{"formula": "hexagonal MgCdCu3Sn", "sg": "P63mc, No. 186", "xc": "PET-OMAD-S (machine-learned potential)", "remark": "without LO-TO splitting", "top zone-centre optical mode [1/cm]": 265}
{"formula": "orthorhombic ordered Cd0.25Hg0.5Zn0.25O", "sg": "Cmmm, No. 65", "xc": "DFT-LDA", "volume per atom [A^3/atom]": 12.4}
{"formula": "LiNbO3-type zinc metagermanate", "xc": "HSE06 hybrid DFT", "theoretical minimum vertical band gap [eV]": 3.627, "median optical transition energy [eV]": 11.84}
{"formula": "orthorhombic Ni4VSi3", "sg": "Cmm2, No. 35", "xc": "OFR2", "volume per atom [A^3/atom]": 11.2}
{"formula": "Ga3Al3N4As2", "sg": "P3m1", "xc": "DFT (PBEsol)", "electronic DOS in a window of about ±0.4 eV centered on the Fermi energy [states/eV per atom]": 0.143}
{"formula": "tetragonal MgAg5Al4", "sg": "P4/mmm, No. 123", "xc": "DFT (PBEsol)", "electronic DOS in a window of about ±0.2 eV centered on the Fermi energy [states/eV per atom]": 0.250, "C11 [GPa]": 86.10, "C12 [GPa]": 93.22, "C13 [GPa]": 80.89, "C33 [GPa]": 169.8, "C44 [GPa]": 51.73}
{"formula": "Ti2IrAl5", "sg": "C2/m", "xc": "DFT (PBEsol)", "ΔEf [eV atom⁻¹]": -0.41}
{"formula": "NiAl4", "sg": "P3121", "xc": "DFT (PBEsol)", "volume per atom [A^3/atom]": 15.6}
{"formula": "orthorhombic ordered Mg0.5Zn0.5SnTe2", "sg": "Pmm2, No. 25", "xc": "r2SCAN meta-GGA", "direction-averaged hole mass mh (harmonic mean) [m0]": 0.423}
{"formula": "Lu2Te3", "sg": "R-3m", "xc": "PBE0", "onset of the high-absorption region (α ≥ 10/μm) [eV]": 3.194, "optical reflectivity at a wavelength of 589 nm [%]": 23.26, "optical constant n at 589 nm": 2.863, "k (589 nm)": 0.000, "optical constant n at 193 nm": 2.012, "k (193 nm)": 1.970}
{"formula": "trigonal Nb3CoNi2Si3", "sg": "P3m1, No. 156", "xc": "r2SCAN meta-GGA", "volume per atom [A^3/atom]": 14.9}
{"formula": "AlIn", "sg": "Fdd2", "xc": "HSE06 hybrid DFT", "remark": "doubtful: it includes the strain energy of another functional's geometry", "ΔE vs. Pmma order [meV atom⁻¹]": -16.35}
{"formula": "monoclinic ordered Mg0.25Hg0.75Se", "sg": "C2/m, No. 12", "xc": "r2SCAN meta-GGA", "volume per atom [A^3/atom]": 24.6}
{"formula": "hexagonal BaGe3O4", "sg": "P-62c, No. 190", "xc": "mBEEF", "theoretical minimum vertical band gap [eV]": 2.710}
{"formula": "hexagonal MoRuCo", "sg": "P63/mmc, No. 194", "case": "at the lattice parameters of TaRuCo", "xc": "r2SCAN meta-GGA", "net spin moment [μB per atom]": 0.00}
{"formula": "orthorhombic-I zirconium dioxide", "xc": "r2SCAN+rVV10", "theoretical minimum vertical band gap [eV]": 4.383, "experimental value": "ZrO2 (monoclinic, P21/c): smallest direct gap 5.3 eV (electron energy loss spectroscopy)"}